Calculated properties

LC-ωPBE predicts that indium monoiodide (InI) (No. 63) (geometry: r2SCAN-rVV10) has a calculated min. direct gap of 5.47 eV.
r²SCANh gives sillenite Bi<sub>12</sub>TiO<sub>20</sub> (structure relaxed at the r²SCAN level) a calculated min. direct gap of 3.93 eV.
LDA gives Sb2O5 (C2/c) a calculated min. direct gap of 0.91 eV.
vdW-DF3-opt2 gives Na2CdGe2Se6 (Cc) a calculated min. direct gap of 1.27 eV.
r²SCAN0 gives LiBaB<sub>9</sub>O<sub>15</sub> (No. 167) (structure relaxed at the r²SCAN level) a calculated min. direct gap of 8.42 eV.
B3LYP gives strontium magnesium tetrafluoride (SrMgF<sub>4</sub>) (No. 4) (structure relaxed at the r²SCAN level) a calculated min. direct gap of 9.33 eV.
PBE0 predicts that dysprosium ferrite orthoferrite (remark: 4f levels left out) has a calculated min. direct gap of 4.40 eV. Experiment gives DyFeO3 (Pnma) a band gap of 2.1 eV (nanostructure).
HSE06+D3 predicts that zinc blende beryllium telluride has a calculated min. direct gap of 4.43 eV. As measured, it has a smallest direct gap of 4.1 eV (298 K).
r²SCAN0 predicts that RbTbSe<sub>2</sub> (No. 166) (remark: 4f levels left out) has a calculated min. direct gap of 4.49 eV.
QSGW predicts that CsCl-type CsBr (Pm-3m) (on the r2SCAN+rVV10 structure) has a calculated min. direct gap of 8.34 eV. Measurements on it find a band gap of 7.3 eV (CsCl type, mostly low-temperature values).
HSE06+D3 predicts that Re4Si7 (Cm) has a calculated min. direct gap of 0.59 eV. Experiment gives ReSi1.75 (alloy, triclinic, P1) a smallest direct gap of 0.36 eV (298 K, optical measurements).
r²SCANh gives orthorhombic diarsenic pentoxide a calculated min. direct gap of 3.61 eV.
GGA-PBEsol predicts that RbBiGeS<sub>4</sub> (No. 14) has a calculated min. direct gap of 1.80 eV.
DD-RSH-CAM with spin-orbit coupling gives SrBi<sub>2</sub>O<sub>6</sub> (No. 162) (structure relaxed at the r²SCAN level) a calculated min. direct gap of 4.23 eV.
PBE0 gives AlVTe2O8 (P21/c) (on the r2SCAN+rVV10 structure) a calculated min. direct gap of 4.69 eV. In the lab, it shows a band gap of 2.9 eV (UV-vis diffuse reflectance).
PBE0 predicts that cadmium monoantimonide (CdSb) (No. 61) has a calculated min. direct gap of 1.34 eV.
PBE+D3 gives rhombohedral caesium germanium chloride a calculated min. direct gap of 1.66 eV.
B3LYP predicts that marcasite-type osmium diphosphide (No. 58) has a calculated min. direct gap of 2.09 eV.
r²SCANh predicts that AgInTe2 (I-42d) has a calculated min. direct gap of 1.07 eV. Experimentally, it has a smallest direct gap of 1.12 eV (300 K, absorption).
HSE06+D3 predicts that KEuSiS<sub>4</sub> (No. 4) has a calculated min. direct gap of 1.13 eV. In experiments on KEuSiS4 (P21), the band gap is 1.72 eV.
r²SCAN0 gives NaLuS2 (R-3m) (on the r2SCAN structure) a calculated min. direct gap of 5.33 eV.
DD-RSH-CAM with spin-orbit coupling predicts that Tl3TaS4 (I-43m) (on the r2SCAN+rVV10 structure) has a calculated min. direct gap of 3.25 eV. Experimentally, Tl3TaS4 (I-43m) has a band gap of 2.7 eV (optical absorption edge).
B3LYP predicts that SrZrO3 (Pnma) (on the r2SCAN structure) has a calculated min. direct gap of 5.71 eV.
r²SCANh predicts that iron trigallide (FeGa<sub>3</sub>) (No. 136) has a calculated min. direct gap of 1.53 eV.
HSE06+D3 predicts that Na3MoO4Cl (P4/nmm) has a calculated min. direct gap of 6.10 eV.
PBE+U gives Co<sub>4</sub>Nb<sub>2</sub>O<sub>9</sub> (No. 165) a calculated min. direct gap of 2.32 eV.
r²SCAN+rVV10, corrected for spin-orbit coupling predicts that tetragonal barium tungsten oxide has a calculated min. direct gap of 5.23 eV.
HSE06+D3 predicts that Cs<sub>2</sub>HgSe<sub>2</sub> (No. 55) has a calculated min. direct gap of 2.93 eV. As measured, it has a band gap of 2.9 eV (powder, diffuse reflectance).
HISS predicts that ZnTe (F-43m) (on the r2SCAN+rVV10 structure) has a calculated min. direct gap of 2.70 eV. Experimentally, it has a band gap of 2.26 eV (cubic, 300 K).
an optimally tuned hybrid with spin-orbit coupling predicts that perovskite barium zirconium trisulfide (geometry: r2SCAN-rVV10) has a calculated min. direct gap of 1.97 eV. As measured, BaZrS3 (Pnma) has a band gap of 1.78 eV (powder, diffuse reflectance).
B3LYP gives InBr (Cmcm) (remark: it relaxed far from the starting structure) a calculated min. direct gap of 3.73 eV. Measurements on it find a smallest direct gap of 2.33 eV (2 K, polarised reflection).
an optimally tuned hybrid with spin-orbit coupling predicts that rock salt barium monoxide (No. 225) (structure relaxed at the r²SCAN level) has a calculated min. direct gap of 3.97 eV. In the lab, it shows a smallest direct gap of 3.98 eV (NaCl type, single crystal, 2 K, direct gap at X point).